First-principles data

Y3InS6 (Pnnm); r2SCAN; a-axis lattice thermal conductivity at 300 K (r2SCAN, phonon BTE): 1.03 W/(m·K); lattice contribution to the thermal conductivity along b at 300 K (Boltzmann transport, r2SCAN meta-GGA): 1.12 W/(m·K); c-axis lattice thermal conductivity at 300 K from the Boltzmann transport equation with r2SCAN: 2.67 W/(m·K); MFP below which phonons contribute 50% of κ_lat at 300 K (r²SCAN, BTE): 7.7 nm; κL (avg., isotopically pure, 300 K, r2SCAN-BTE): 1.61 W/(m·K); four-phonon (4ph) share of scattering among the phonons responsible for heat transport at 300 K from the Peierls–Boltzmann equation in r2SCAN: 9.6 %
magnesite (MgCO3); Boltzmann equation in r²SCAN+U; wave-like tunneling fraction of the lattice thermal conductivity at 300 K from the Boltzmann transport equation with r2SCAN+U: 2.47 %; lattice thermal conductivity anisotropy κ_max/κ_min at 300 K (r2SCAN+U, BTE): 1.01; lowest directional κL at 300 K (r2SCAN+U, phonon BTE): 17.67 W/(m·K); r2SCAN+U BTE mode-averaged phonon linewidth normalized by frequency at 300 K: 0.95 %; κl,avg (300 K, phonon BTE, r2SCAN+U): 17.75 W/(m·K); orientationally averaged lattice contribution to the thermal conductivity for a crystallite size of 20 nm at 300 K (DFT+U, r2SCAN functional): 8.57 W/(m·K); vs observed: thermal conductivity 5.82 W/(m K) (magnesite, 298 K, natural)
Sr3Al2O6 (C2/c); a learned potential, on a structure that the potential relaxed and DFT didn't; mean atomic volume of the structure optimised with a machine-learned potential and not with DFT: 14.10 A^3/atom; ΔEf with both energy and relaxation from an ML potential instead of DFT: -3.295 eV per atom; ΔE_MLIP vs. competing phases (MLIP-relaxed, not DFT-relaxed): 48 meV atom⁻¹; vs observed: Sr3Al2O6 (Pa-3): formation enthalpy -844.79 kcal/mol (298 K)
CsBe4P3 (P4/mmm); AMSET without the carriers' screening of phonons (r²SCAN's bands fitted to HSE06's, with spin-orbit coupling); ratio of POP to total scattering rate for electrons in the pristine crystal at T = 900 K: 94 %; AMSET n-type PF_best/PF_worst at 900 K and the optimal doping for the best axis: 34.0; AMSET-calculated best-axis power factor (PF) at 900 K, maximized over electron concentration: 24.6 μW/(cm K²); σ (AMSET, ne = 10¹⁹ cm⁻³, T = 900 K): 26 S/cm; electron mobility at n = 10¹⁹ cm⁻³ and 900 K (AMSET): 16 cm²/(V s)
monoclinic Sc2O3; Boltzmann equation in r²SCAN; wave-like tunneling fraction of the lattice thermal conductivity at 300 K from the Boltzmann transport equation with r2SCAN: 13.76 %; highest-to-lowest directional ratio of lattice thermal conductivity κl at 300 K obtained by solving the BTE with r2SCAN force constants: 1.53; lowest directional κL at 300 K (r2SCAN): 5.10 W/(m·K); r2SCAN BTE mode-averaged phonon linewidth normalized by frequency at 300 K: 3.03 %; orientation-averaged phonon thermal conductivity at 300 K from r²SCAN Boltzmann transport calculations: 6.05 W/(m·K); vs observed: Sc2O3 (Ia-3): thermal conductivity 18 W/(m K) (295 K)
Ga2GeO5 (Pnnm); HSE06; calculated band gap: 4.5 eV
monoclinic SrAl2O4, temperature: 600; Boltzmann equation in r²SCAN; average lattice thermal conductivity at 600 K (r2SCAN): 1.89 W/(m·K); lowest directional κL at 600 K (r2SCAN, phonon BTE): 1.73 W/(m·K); highest-to-lowest directional ratio of lattice thermal conductivity κl at 600 K obtained by solving the BTE with r2SCAN force constants: 1.16; r2SCAN BTE mode-averaged phonon linewidth normalized by frequency at 600 K: 4.72 %; wave-like tunneling fraction of the lattice thermal conductivity at 600 K from the Boltzmann transport equation with r2SCAN: 44.78 %
AlHf4N3 (P63/mmc); r2SCAN; enthalpy of formation: -1.5 eV per atom